Simulation summary

According to RPBE, HfSSe (C2/m) (+2.25% shear strain between [010] and [001]) has a mean electron mass of 0.42 electron masses. At the SCAN level, monoclinic Cl$_{2}$Se$_{3}$ (P2$_{1}$/c) (-1.2% [100] uniaxial strain) shows a computed smallest direct gap of 1.861 eV. At the PBEsol level, orthorhombic ORbSeY (Pmm2) shows a lowest optical phonon at the zone centre (negative if imaginary) of 40.77 cm⁻¹. At the r2SCAN level, alpha-Fe2O3 (R-3c) (+4.5% biaxial strain in the (0001) plane) (remark: doubtful: the run may have ended in a false, metastable or unconverged electronic or spin state) shows a mean electron mass of 3.80 electron masses. According to PET-OMat-S (machine-learned potential), rhombohedral BiO$_{6}$Ru$_{2}$Ti (R3) has an elastic constant C11 of 211.8 GPa, an elastic constant C12 of 173.5 GPa, an elastic constant C13 of 172.7 GPa, an elastic constant C33 of 227.3 GPa and an elastic constant C44 of 49.32 GPa. At the SevenNet-l3i5 (machine-learned potential) level, TlI-type AgCl shows an energy relative to the rocksalt structure of 30.72 meV/atom. At the PBEsol level, NaLiNb2O6 (R3) (+1.5% biaxial strain in the (11-20) plane, other dimensions held) shows a mean electron mass of 1.14 electron masses. According to MACE-MPA-0 (machine-learned potential), tetragonal Al$_{8}$Fe$_{4}$Th (I4/mmm) has a volume of 15.0 Å³ per atom. According to PBEsol, Cu2ZnSnO4 (P-3m1) (-0.5% biaxial strain in the (0001) plane) has a density of states within about 0.2 eV of the Fermi level of 0.568 states/eV per atom, an energy relative to the unstrained cell of 0.456 meV/atom and a mean in-plane stress, positive in tension of -0.709 GPa. According to PBE, O3-NaO$_{2}$Sc ((0001) in-plane biaxial strain of +4.5%, no out-of-plane cell relaxation) has an energy relative to the unstrained cell of 44.05 meV/atom and a mean in-plane stress, positive in tension of 12.18 GPa. According to Stillinger-Weber (force field), trigonal HgSSeZn (P3m1) has a lowest optical phonon at the zone centre (negative if imaginary) of 39.05 cm⁻¹. At the LDA level, WMoSe4 (P-3m1) shows a mean electron mass of 0.57 electron masses. According to PBEsol, cubic perovskite CoLaO$_{3}$ (at a pressure of 1.5 GPa) has a volume of 10.7 Å³ per atom. As measured, CoLaO3 (Pm-3m) at ambient pressure has a volume of 11.15 Å³/atom (diffraction). At the PBEsol level, trigonal Ca$_{3}$P$_{2}$ (P$\bar{3}$m1) (uniaxial [11$\bar{2}$0] strain of +2%, laterally clamped) shows a static permittivity of 17.5. At the TPSS level, TaIrCoNi (Pmmm) shows a volume of 13.0 Å³ per atom. At the HSE06@PBE level, monoclinic MoSe$_{6}$Te$_{2}$W$_{3}$ (Pm) ((001) in-plane biaxial strain of -2.4%, no out-of-plane cell relaxation) (remark: doubtful: the step to a band edge, which was taken from another method's bands, may not hold here) shows a computed band gap of 1.20 eV. According to PET-OMAD-S+D3(BJ) (machine-learned potential), ScB4Al3N8 (Pm) has a volume of 8.6 Å³ per atom. According to SCAN, WC-type NTa (-4.5% (0001) biaxial strain) has a density of states within about 0.2 eV of the Fermi level of 0.026 states/eV per atom, an energy relative to the unstrained cell of 125.4 meV/atom and a mean in-plane stress, positive in tension of -44.95 GPa. According to GW (G0W0 from PBEsol), TeSO6 (R-3) (at 1.5 GPa) has a computed smallest direct gap of 2.931 eV. At the PBE level, orthorhombic BaO$_{6}$PbTi$_{2}$ (Imm2) (-0.5% (001) biaxial strain) shows a lattice constant a of 5.723 Å, a lattice constant b of 7.829 Å, a lattice constant c of 5.884 Å, a density of 6.755 g/cm³, a mean distance to the nearest neighbour of 2.016 Å and a shortest distance from Ti to its first shell of neighbours of 1.836 Å. At the PBEsol level, rock-salt PbTe (Fm$\bar{3}$m) (-2% (001) biaxial strain) shows an energy relative to the unstrained cell of 11.81 meV/atom and a mean in-plane stress, positive in tension of -2.985 GPa. According to LDA, monoclinic PtS$_{2}$Se$_{2}$Ti (P2/m) (lattice parameters set to HfPtS$_{2}$Se$_{2}$ values) (remark: doubtful: the gap is so narrow that the bands may be crossed or inverted) has a computed band gap of 0.05 eV. At the PBEsol level, monoclinic CrCuHfSe$_{4}$ (P2/m) (uniaxial [001] strain of +2%, laterally clamped) shows a mean distance to the nearest neighbour of 2.545 Å, a shortest distance from Cu to its first shell of neighbours of 2.495 Å and a longest distance from Cu to its first shell of neighbours of 2.658 Å. At the BLYP level, tetragonal HfO$_{4}$Ti (I4$_{1}$md) (at a pressure of 15 GPa) shows a hole mass (harmonic mean over directions) of 2.099 m_e.